First-principles data

Task: estimate the hybrid DFT (HSE06) result for Bi at the Mo position (site 1 of 3) in WMo3S2Se6 (space group No. 8) (1 in 6).
Answer: largest atomic spin magnetic moment 0.407 μB

Q: What does HSE06@PBE give for the (100) surface of Ga4AlAs5 (space group Imm2) (4.0 Å film)?
A: The calculated lowest direct band-gap energy E_dir is 2.265 eV.
When Al0.2Ga0.8As (alloy, F-43m) is measured, the band gap is 1.7 eV (film, host layers of quantum well solar cell).

Q: What does DFT (PBEsol) give for a (100) slab of Al6P3Sb2As (space group No. 5) (6.1 Å film) (remark: doubtful: it includes the strain energy of another functional's geometry)?
A: The surface energy σ is 0.80 J m-2.

Q: What does MS2 give for SrPbHfTiO6 (space group No. 82) (remark: doubtful: it includes the strain energy of another functional's geometry)?
A: The ΔEf is -3.01 eV/atom.

Q: What does HSE03 give for BN (space group No. 42)?
A: The calculated lowest direct band-gap energy E_dir is 5.643 eV.
Experiment gives BN (hexagonal (layered), P63/mmc) a smallest direct gap of 6.42 eV (film, 300 K, photocurrent excitation spectroscopy).

Task: estimate the hybrid DFT (HSE06) result for a (11-20) slab of ordered Na0.5Li2.5P (space group No. 156) (8.6 Å film).
Answer: calculated lowest direct band-gap energy E_dir 1.672 eV

Q: What does PW91 give for LiGaO2 (space group Pna21) (remark: doubtful: it includes the strain energy of another functional's geometry)?
A: The ΔEf is -1.98 eV/atom.

Task: estimate the HSE03 result for a (100) slab of GeSc2Se2Te2 (space group No. 44) (5.7 Å film).
Answer: valence band maximum below the vacuum level 4.96 eV

Q: What does DFT (PBE) give for BAlAsSb (space group R3m)?
A: The volume per atom is 21.1 Å^3/atom.

Task: estimate the PET-MAD-S 1.6 (machine-learned potential) result for the (10-10) surface of CsZrBr3 (space group P63/mmc) (13.8 Å film).
Answer: surface energy σ 0.10 J m-2

Q: What does PBE+U give for ZrTi2GeO8 (space group No. 6) (remark: doubtful)?
A: The directionally averaged hole effective mass (harmonic mean) is 4.359 m0.

Task: estimate the PET-OMAD-S (machine-learned potential) result for a neutral missing Ti atom (site 1 of 3) in Ti3IrSi4 (space group No. 6) (32-atom cell, from the pure elements).
Answer: E_f 2.24 eV

Task: estimate the DFT (r2SCAN) result for Te substituting for Sb in rhombohedral Sb (space group R-3m) (1 in 32).
Answer: substitution energy 0.38 eV

Task: estimate the DFT (PBE) result for Sn at the Bi position in a sheet of BiSbSeTe2 (1 in 4).
Answer: work function Φ 4.89 eV

Task: estimate the DFT (PBE) result for a (11-20) slab of CrN (space group No. 187) (7.9 Å film) (remark: doubtful: it includes the strain energy of another functional's geometry).
Answer: surface energy σ 2.57 J m-2

Q: What does r²SCAN+D3(BJ) give for Fe at the Ta position in TaMoS2Se2 (space group No. 187) (1 in 4)?
A: The unit cell dimension a is 3.280 Å, the lattice parameter c is 12.52 Å, the mean dopant-site bond length (CN = 6) is 2.346 Å and the lattice volume change on a per-atom basis is -2.463 %.